Computed values

At the WC level, trigonal KLaFeCl<sub>6</sub> (P312) shows a maximum site-projected spin moment of 3.590 μ_B.
According to r2SCAN, tetragonal Ti<sub>4</sub>Mn<sub>3</sub>Rh (P4/mmm) (-1.5% uniaxial strain along [110]) has an atomic volume of 13.4 Å³/atom.
According to GW (G₀W₀@HSE06), Cu2In2Te3S (C2) (+2.4% uniaxial strain along [001], other dimensions held) has a computed E<sub>g</sub> (direct) of 0.899 eV.
At the vdW-DF-cx level, trigonal VSnS<sub>2</sub>Se<sub>2</sub> (P-3m1) (on the lattice of NbSnS2Se2) shows a total magnetic moment per atom of 0.17 μ_B/atom.
According to r2SCAN+rVV10, C5FeO5 (C2/c) (at 4 GPa) has an atomic volume of 12.4 Å³/atom. Experimentally, C5FeO5 (C2/c) at ambient pressure has a volume of 16.01 Å³/atom (diffraction).
At the TPSS level, Pt5GaAs (P4/mmm) shows a reflectance at 589 nm of 64.74 %, a n at 589 nm of 3.917, a k at 589 nm of 4.500, a n at 193 nm of 2.021 and a k at 193 nm of 2.052.
According to LDA, trigonal SrRuCoO<sub>6</sub> (P312) has a total magnetic moment per atom of 0.00 μ_B/atom.
According to LAK, orthorhombic LiHTe (Pmc2<sub>1</sub>) (+1.5% biaxial strain in the (100) plane) has a harmonic average of the effective mass of holes over crystal directions of 0.625 m_e.
According to HSE12, orthorhombic HfZr<sub>3</sub>Mo<sub>2</sub>Si<sub>4</sub> (Amm2) (-2% biaxial strain in the (001) plane) has an atomic volume of 16.3 Å³/atom.
At the GW (G₀W₀@HSE06) level, C18H10Cl2O2S2 (P-1) (at 4.5 GPa) shows a computed electronic band gap of 2.78 eV. When C18H10Cl2O2S2 (P-1) at ambient pressure is measured, the optical gap is 2.08 eV (295 K, optical spectroscopy).
At the sX-LDA level, CsInBiH (P3m1) (-2% biaxial strain in the (0001) plane) (remark: doubtful) shows a computed E<sub>g</sub> (direct) of 0.228 eV.
According to HSE06, monoclinic In<sub>4</sub>GaAlN<sub>3</sub>As<sub>3</sub> (Cm) has a density of states N(E) averaged over approximately E<sub>F</sub> ± 0.4 eV of 0.104 states/eV per atom.